crystal & symmetry & system & method & result & experiment \\
\hline
Ag$_2$ZnSiO$_4$ & Pc, No. 7 & - & r2SCAN & lattice constant a 5.484 Å; lattice constant b 5.448 Å; lattice constant c 8.792 Å & a = 5.42 Å (powder X-ray diffraction, on the paper's own axes) \\
In$_2$Ga$_4$Te$_5$Se & - & I substitutional on Te (site 3 of 5) in a sheet, 1 out of 15 & r2SCAN & lattice constant a 4.190 Å; lattice constant b 24.21 Å; height between the outermost atoms 5.418 Å; mean distance from the doped site to its 3 nearest neighbours 3.042 Å; change in area per atom 1.596 % & - \\
ordered AlP$_{0.25}$As$_{0.75}$ & I-42m, No. 121 & Sb substitutional on P, 1 out of 5 & r2SCAN & lattice constant a 5.660 Å; lattice constant c 11.32 Å; mean distance from the doped site to its 4 nearest neighbours 2.605 Å; change in volume per atom 1.835 % & - \\
GaAl5P5As & P3m1 & - & r2SCAN & lattice constant a 3.895 Å; lattice constant c 19.08 Å & - \\
TiTa$_2$Si$_2$ (titanium tantalum silicide) & P4/mbm, No. 127 & - & r2SCAN & lattice constant a 6.626 Å; lattice constant c 3.494 Å; density 10.09 g/cm³; mean distance to the nearest neighbour 2.504 Å; shortest distance between two atoms 2.390 Å & - \\
filled β-Mn-type Mo$_3$Ni$_2$N & - & S substitutional on N, 1 out of 4 & r2SCAN & lattice constant a 6.703 Å; mean distance from the doped site to its 6 nearest neighbours 2.245 Å; change in volume per atom 4.308 % & - \\
LaRu2GeP & I4mm & - & r2SCAN & lattice constant a 4.178 Å; lattice constant c 10.27 Å; density 8.236 g/cm³; mean distance to the nearest neighbour 2.531 Å; shortest distance between two atoms 2.326 Å & - \\
L21 MgNi$_2$Sb & - & Ge substitutional on Sb, 1 out of 8 & r2SCAN & lattice constant a 6.080 Å; mean distance from the doped site to its 8 nearest neighbours 2.511 Å; change in volume per atom -1.494 % & - \\
Cd3Zn2S3Te2 & I-4m2 & - & r2SCAN & lattice constant a 4.214 Å; lattice constant c 29.88 Å & - \\
Rb$_2$LiGaF$_6$ (rubidium lithium gallium fluoride) & R-3m, No. 166 & Cd substitutional on Ga (site 2 of 2), 1 out of 4 & r2SCAN & lattice constant a 5.846 Å; lattice constant c 28.92 Å; mean distance from the doped site to its 6 nearest neighbours 2.115 Å; change in volume per atom 2.126 % & - \\
Ga2Al5N7 & C2/m & O substituting for N (next to 5 Al and 1 Ga), 3.57% O & r2SCAN & lattice constant a 9.185 Å; lattice constant b 4.095 Å; lattice constant c 6.515 Å; mean distance from the doped site to its 6 nearest neighbours 2.119 Å; change in volume per atom 1.079 % & - \\
C15 TaCr$_2$ & - & Na substitutional on Cr, 1 out of 16 & r2SCAN & lattice constant a 6.933 Å; mean distance from the doped site to its 6 nearest neighbours 2.554 Å; change in volume per atom 1.707 % & - \\
Fr2RbScF6 & Fm-3m & Ti substituting for Sc, 1 in 4 & r2SCAN & lattice constant a 9.422 Å; mean distance from the doped site to its 6 nearest neighbours 1.988 Å; change in volume per atom -0.672 % & - \\
ScHf$_5$N$_5$ (scandium hafnium nitride) & P-1, No. 2 & - & r2SCAN & lattice constant a 4.539 Å; lattice constant b 5.531 Å; lattice constant c 6.362 Å & - \\
β-iron disilicide & - & Ta substitutional on Fe (site 2 of 2), 1 out of 16 & r2SCAN & lattice constant a 9.874 Å; lattice constant b 7.775 Å; lattice constant c 7.800 Å; mean distance from the doped site to its 8 nearest neighbours 2.545 Å; change in volume per atom 2.114 % & - \\
rock salt lead polonide & - & - & r2SCAN & lattice constant a 6.667 Å & a = 6.59 Å (NaCl type, 298 K) \\
Ba$_4$SbBr$_5$ & C2/m, No. 12 & - & HSE06 & lattice constant a 19.89 Å; lattice constant b 4.993 Å; lattice constant c 8.551 Å; density 4.329 g/cm³; mean distance to the nearest neighbour 3.279 Å; β of the conventional cell 104.8 ° & - \\
ordered In$_{0.5}$Ga$_{2.5}$NAs$_2$ & Pm, No. 6 & Bi substitutional on As (site 3 of 4), 1 out of 8 & r2SCAN & lattice constant a 6.707 Å; lattice constant b 3.781 Å; lattice constant c 9.404 Å; mean distance from the doped site to its 4 nearest neighbours 2.642 Å; change in volume per atom 3.147 % & - \\
Fe$_4$Co$_7$Pt$_3$ intermetallic & P4mm, No. 99 & Mo substitutional on Fe (site 3 of 4), 12.5% Mo doping & PBEsol & lattice constant a 2.726 Å; lattice constant c 22.42 Å; mean distance from the doped site to its 8 nearest neighbours 2.522 Å; change in volume per atom 0.728 % & - \\
CaNiSi$_2$ (calcium nickel silicide) & C2/c, No. 15 & Pb substitutional on Si (4-fold site), 1 out of 16 & r2SCAN & lattice constant a 4.154 Å; lattice constant b 16.84 Å; lattice constant c 3.938 Å; mean distance from the doped site to its 4 nearest neighbours 2.537 Å; change in volume per atom 3.264 % & - \\
Mg$_3$RhZn$_8$ intermetallic & R3m, No. 160 & Sn substitutional on Zn (site 3 of 4), 3.12% Sn doping & r2SCAN & lattice constant a 5.064 Å; lattice constant c 24.74 Å; mean distance from the doped site to its 12 nearest neighbours 2.819 Å; change in volume per atom 1.801 % & - \\
CoNi2Ga3 & P4/mmm & - & r2SCAN & lattice constant a 2.814 Å; lattice constant c 8.931 Å & - \\
Co$_2$AlSi$_2$ (cobalt aluminum silicide) & P-3m1, No. 164 & Mg substitutional on Si, 16.7% Mg doping & r2SCAN & lattice constant a 3.930 Å; lattice constant c 4.671 Å; mean distance from the doped site to its 11 nearest neighbours 2.639 Å; change in volume per atom 3.861 % & - \\
Ag$_4$Cu$_5$ intermetallic & P3m1, No. 156 & Au substitutional on Ag (site 3 of 4), 3.57% Au doping & r2SCAN & lattice constant a 2.751 Å; lattice constant c 19.55 Å; mean distance from the doped site to its 12 nearest neighbours 2.734 Å; change in volume per atom 0.069 % & - \\
Cs$_2$GeCl$_5$Br & I4mm, No. 107 & - & r2SCAN & lattice constant a 7.433 Å; lattice constant c 10.28 Å & - \\
Co$_4$Pd$_2$Ni intermetallic & R3m, No. 160 & Ir substitutional on Co (next to 9 Co and 3 Ni), 25% Ir doping & PBEsol & lattice constant a 2.618 Å; lattice constant c 43.81 Å; mean distance from the doped site to its 12 nearest neighbours 2.605 Å; change in volume per atom 4.886 % & - \\
Zr3Fe2Au & P4/mmm & - & PBEsol & lattice constant a 3.083 Å; lattice constant c 10.47 Å; density 9.718 g/cm³; mean distance to the nearest neighbour 2.747 Å; shortest distance between two atoms 2.692 Å & - \\
Pt$_2$AgB (platinum silver boride) & P2$_1$/m, No. 11 & Zn substitutional on Ag, 1 out of 8 & r2SCAN & lattice constant a 2.871 Å; lattice constant b 5.587 Å; lattice constant c 7.007 Å; mean distance from the doped site to its 13 nearest neighbours 2.895 Å; change in volume per atom -0.756 % & - \\
Nb$_5$Se$_4$ (niobium selenide) & I4/m, No. 87 & Ca substitutional on Nb (12-fold site), 1 out of 15 & r2SCAN & lattice constant a 10.01 Å; lattice constant c 3.477 Å; mean distance from the doped site to its 12 nearest neighbours 2.987 Å; change in volume per atom 2.204 % & - \\
Ca$_2$Nb$_3$O$_8$ (calcium niobium oxide) & C2/m, No. 12 & Sb substitutional on Nb (site 2 of 2), 1 out of 6 & r2SCAN & lattice constant a 11.44 Å; lattice constant b 6.463 Å; lattice constant c 5.215 Å; mean distance from the doped site to its 6 nearest neighbours 2.258 Å; change in volume per atom 4.201 % & - \\
SrHf$_2$N$_3$ (strontium hafnium nitride) & C2/m, No. 12 & P substitutional on N (4-fold site), 1 out of 15 & r2SCAN & lattice constant a 5.780 Å; lattice constant b 11.16 Å; lattice constant c 3.621 Å; mean distance from the doped site to its 4 nearest neighbours 2.438 Å; change in volume per atom 3.801 % & - \\
LuAuIn intermetallic & P-62m, No. 189 & - & r2SCAN & lattice constant a 7.734 Å; lattice constant c 3.772 Å; density 12.41 g/cm³; mean distance to the nearest neighbour 2.891 Å; shortest distance between two atoms 2.805 Å & a = 7.635, c = 3.82 Å (Fe2P type, X-ray powder diffraction) \\